Calculated properties

PBE+D3(BJ) gives Se [P3₁21] a volume per atom of 24.5 Å³ per atom. As measured, it has a volume of 27.10 Å³/atom (diffraction).

r2SCAN gives HfSi [Cmmm] a volume per atom of 17.5 Å³ per atom. Measurements on HfSi (Pnma) find a volume of 16.97 Å³/atom (diffraction).

LDA predicts that AsSb₃Se₃ [R3m] ([11̄00] axis strained uniaxially by +2.4%) has a volume per atom of 28.2 Å³ per atom.

PBE+D3(BJ) predicts that 1T-HfSe2 [P-3m1] has a volume per atom of 24.2 Å³ per atom.

PBEsol predicts that Al₂InN₃ [P3m1] has a volume per atom of 12.1 Å³ per atom.

LDA gives MoTiSe3Te [P21/m] (+1% uniaxial strain along [100]) a volume per atom of 21.1 Å³ per atom.

PET-OMAD-S+D3(BJ) (machine-learned potential) gives tetragonal perovskite NaO₃Ta a volume per atom of 11.7 Å³ per atom. Experimentally, NaO3Ta (Pnma) has a volume of 11.74 Å³/atom (diffraction).

PBE predicts that LaNbO4 [I41/a] has a volume per atom of 14.4 Å³ per atom. When LaNbO4 (C2/c) is measured, the volume is 13.95 Å³/atom (diffraction).

PBEsol predicts that PbCdSe2 [R3m] (at 1 GPa) has a volume per atom of 32.1 Å³ per atom.

PBE predicts that Ni₂SiTa [P4mm] has a volume per atom of 12.9 Å³ per atom.

SevenNet-0 (machine-learned potential) gives HfPtS4 [P-4m2] a volume per atom of 19.2 Å³ per atom.

PET-OMat-S (machine-learned potential) predicts that Mn₂O₄Sr [C2/c] ([100] axis strained uniaxially by +1.5%) has a volume per atom of 13.4 Å³ per atom.